Relaxed structures from a DFT study of Sr on In's site in InN (P63mc)

They can include metastable forms and reference structures, such as a clean host or a free molecule. Learned potentials proposed many of the starting structures, and made any amorphous part.

A periodic cell (In35N36Sr, charge +1, net moment 2 μB), relaxed in DD-RSH-CAM:
72
Lattice="10.6423 0 0 5.3212 9.2165 0 0 0 11.4437" pbc="T T T"
In 7.001 2.084 0.047
In 8.793 5.195 0.048
In 12.514 5.16 0.035
In 14.195 8.091 0.031
N 3.555 2.041 2.166
N 7.103 2.045 2.188
N 5.33 5.118 2.152
N 8.879 5.117 2.189
N 12.422 5.11 2.18
N 7.106 8.193 2.165
N 10.652 8.188 2.155
N 14.199 8.193 2.176
N 10.638 2.05 2.287
In 1.772 1.028 2.874
In 5.318 1.012 2.861
In 8.879 1.024 2.908
In 3.566 4.085 2.855
In 7.093 4.099 2.868
In 10.65 4.084 2.909
In 5.341 7.164 2.853
In 8.878 7.179 2.862
In 12.415 7.168 2.86
N 1.798 1.019 5.05
N 5.33 1.018 5.019
N 3.571 4.099 5.017
N 7.101 4.104 5.024
N 5.34 7.162 5.015
N 8.886 7.176 5.021
N 12.424 7.171 5.017
N 8.87 1.017 5.08
N 10.656 4.108 5.081
In 10.666 2.04 5.697
In 3.568 2.054 5.704
In 7.084 2.06 5.694
In 5.333 5.125 5.72
In 8.866 5.136 5.696
In 12.45 5.129 5.694
In 7.109 8.187 5.706
In 10.656 8.195 5.715
In 14.205 8.167 5.691
N 10.653 2.028 7.927
N 3.569 2.053 7.864
N 7.074 2.056 7.861
N 5.328 5.114 7.892
N 8.853 5.125 7.866
N 12.447 5.122 7.864
N 7.1 8.166 7.867
N 10.651 8.184 7.886
N 14.198 8.151 7.86
In 8.835 0.991 8.411
In 10.65 4.119 8.413
In 1.832 0.988 8.548
In 5.32 1.017 8.563
In 3.561 4.084 8.569
In 7.098 4.09 8.564
In 5.334 7.16 8.57
In 8.873 7.166 8.562
In 12.42 7.159 8.559
N 8.578 0.86 10.61
N 10.648 4.426 10.611
N 1.916 0.959 10.681
N 5.338 1.008 10.732
N 3.571 4.083 10.745
N 7.114 4.09 10.744
N 5.346 7.172 10.747
N 8.893 7.171 10.73
N 12.417 7.163 10.733
Sr 10.568 2.074 11.317
In 3.568 2.027 11.442
In 5.336 5.122 11.435
In 7.131 8.202 11.441
In 10.652 8.192 11.438
